| Compound | Symmetry | System | Theory | Remark | Result | experiment |
|---|---|---|---|---|---|---|
| Zn7HfTaO4N5 | Cc | (010) surface | r2SCAN | on (010), C next to Hf, H to O | E_ads(dissociated CH4, adjacent fragments, r2SCAN) -0.50 eV | - |
| corundum-type gallia | - | - | HSE06 | - | calculated minimum direct band gap 4.95 eV | smallest direct gap 5.32 eV (corundum) |
| Co5Pt4 | Cmcm, No. 63 | - | r2SCAN | - | magnetization M 1.28 μB per atom | - |
| KPb12MoS14 | P1, No. 1 | (101) surface plane | r²SCAN+rVV10 | - | E_surf 0.48 J/m^2 | - |
| Ti4SiB6 | P-6m2, No. 187 | - | r2SCAN | - | bulk modulus B 223 GPa | - |
| double perovskite LiBa2ReO6 | - | - | r2SCAN | - | mass density 6.99 g/cm³; decomposition energy (negative if stable) -89 meV/atom; E_coh 5.62 eV/atom | - |
| TlSnF3 | R3c, No. 161 | - | a fit to the RPA's screening (on r²SCAN's bands) | - | inverse screening length μ 1.21 Å⁻¹ | - |
| Co5SiB2 | I4/mcm | (001) surface | r2SCAN | - | E_surf 2.39 J/m^2 | - |
| TlGeCl3 | Pna21, No. 33 | carriers: holes | HSE06 with spin-orbit coupling where it matters, averaged at 300 K, over all directions | - | avg. mh* at the HSE06 level 0.60 m_0 | - |
| hafnium monosilicide (HfSi) | Cmcm, No. 63 | (111) surface plane | PBEsol | - | E_vac − EF 4.26 eV | - |
| ZnBe2N2 | P-3m1, No. 164 | - | HSE06 | - | n-type Fermi surface complexity factor Nv*K* from HSE06 4.9; HSE06 electron effective mass along the lightest direction 0.57 m_0; maximum eigenvalue of the electron effective mass tensor at the HSE06 level 1.12 m_0; minimum vertical separation between the two lowest conduction bands near the CBM (HSE06) 1.64 eV; assured electron complexity factor (HSE06) 4.9; assured m*_DOS,e (HSE06) 1.97 m_0 | - |
| Cd10P2O4S9F4 | P-4, No. 81 | - | r²SCAN+rVV10 | - | calculated band gap 1.65 eV | - |
| LiPd2Al | Fm-3m, No. 225 | (110) surface plane | r2SCAN | - | E_vac − EF 4.17 eV | - |
| Ba3SrSn2RuO10 | Cmc21, No. 36 | - | r2SCAN | - | volume 15.6 A^3/atom | - |
| palmierite-type strontium orthophosphate | - | - | HSE06 | - | calculated minimum direct band gap 7.61 eV; calculated band-gap energy (incl. SOC) 7.43 eV | - |
| Lu2Mg3O6 | C2/c | - | r2SCAN | - | shear modulus G 80 GPa; Young's modulus of elasticity 198 GPa | - |
| K2Ca3Co8Ge8 | I4/mmm, No. 139 | - | r²SCAN+rVV10 | - | energy cost of exfoliation per unit area (ΔE_exf) 20.3 meV/Å²; exfoliation energy per unit area without the van der Waals term 14.3 meV/Å² | - |
| monoclinic strontium metaniobate | - | - | HSE06 | - | calculated band gap 4.53 eV | band gap 4.18 eV (powder, UV-vis diffuse reflectance absorption edge) |
| CaNiSb | F-43m | - | r2SCAN | - | ΔHf -0.59 eV/atom | - |
| La4AgCu3O4Se4 | P-42m, No. 111 | (110) surface plane | r2SCAN | - | E_surf 1.13 J/m^2 | - |
| LiCrSiO4 | P4122, No. 91 | - | r²SCAN+U | - | mass density 4.01 g/cm³; decomposition energy (negative if stable) 27 meV/atom | - |
| Ba3Ni2Ge2S3 | I4/mmm, No. 139 | - | r²SCAN+rVV10 | - | volume 24.2 A^3/atom | - |
| Ge2As2S6ClF | P-1, No. 2 | - | DD-RSH-CAM | - | bandgap calculated with the DD-RSH-CAM functional 3.51 eV | - |
| CNAS (Ca3Al3NbSi2O14) | - | - | an estimate of Ce³⁺'s light (r²SCAN+U ΔSCF and a learned potential's force constants) | - | estimated Ce³⁺ Stokes shift 0.39 eV; predicted full width at half maximum of each of the two Ce³⁺ emission sub-bands at 300 K 257 meV | - |